Crystal, Symmetry, System, Functional, Remark, Highest-frequency Γ mode without LO–TO splitting [cm^-1], expt.
ordered Cd₀.₅Zn₀.₅O, R3m, under biaxial strain of +1% in the (0001) plane, PET-OMat-S (machine-learned potential), without LO-TO splitting, 507, -
zirconium trialuminide, I4/mmm, keeping the TiAl₃ lattice, PET-OMAD-S (machine-learned potential), without LO-TO splitting, 379, -
titania, P4₂/mnm, keeping the SnO₂ lattice, MACE-MPA-0 (machine-learned potential), without LO-TO splitting, 615, "unstrained TiO2 (rutile, P42/mnm): highest zone-centre phonon 826 cm⁻¹ (Raman-active B2g mode)"
SnSeN₂S, I4̄m2, -, PBE, without LO-TO splitting, 560, -
LiCa₃MgB₃N₆, R3̄m, "+3.6% (0001) biaxial strain, out-of-plane dimension fixed", PBEsol, without LO-TO splitting, 1707, -
ordered Sn₀.₃₇₅Ge₀.₀₆₂₅Si₀.₅₆₂₅, R3m, -, GFN1-xTB (tight binding), without LO-TO splitting, 454, -
Sc2In3Ga3O12, R3, -, MACE-MPA-0 (machine-learned potential), without LO-TO splitting, 621, -
BaAl₂, Fd3̄m, -, optB88-vdW, without LO-TO splitting, 222, -
anti-CdI2-type silver(I) oxide, -, "+4.5% (0001) biaxial strain, out-of-plane dimension fixed", LDA, without LO-TO splitting, 280, "unstrained Ag2O (Pn-3m): highest zone-centre phonon 540 cm⁻¹ (powder, 300 K, far-infrared absorption)"
HfSn₃Te₈, R3̄m, -, MACE-MPA-0 (machine-learned potential), without LO-TO splitting, 146, -
BaSc₂SnO₆, R32, -, PBE+U+D3(BJ)-ATM, without LO-TO splitting, 722, -
cadmium gallate, I4̄, -, r2SCAN, without LO-TO splitting, 744, -